First-principles data

| compound | symmetry | case | theory | volume [Å³/atom] | experiment |
|---|---|---|---|---|---|
| Ta2WS4Se2 | P3m1 | - | rVV10 | 21.0 | - |
| TiFe4Ir | F-43m | spins parallel | DFT-LDA | 11.4 | - |
| Y2WMoGe2C | Cm | - | PET-OMAD-S (machine-learned potential) | 17.6 | - |
| Pr2PdZnO6 | R-3 | - | MACE-MPA-0 (machine-learned potential) | 12.6 | - |
| Ag2HgGeSe2Te2 | Ama2 | - | r2SCAN meta-GGA | 30.0 | - |
| ScB2N3 | Amm2 | - | HSE06 hybrid DFT | 10.3 | - |
| Nb3Rh | Cmcm | - | r2SCAN meta-GGA | 16.8 | Nb3Rh (Pm-3n): volume = 16.73 Å³/atom (diffraction) |
| AuNCO | R-3 | - | rev-vdW-DF2 | 18.2 | - |
| RbCuCaS2 | Cmme | - | DFT (PBEsol) | 28.0 | - |
| HfTa2C | Cmcm | - | r2SCAN meta-GGA | 15.9 | - |
| Sc8Ru2ZnCu | I4/mmm | - | DFT (PBEsol) | 19.5 | - |
| Hg5S2Se2Te | C2/m | - | r2SCAN meta-GGA | 24.2 | - |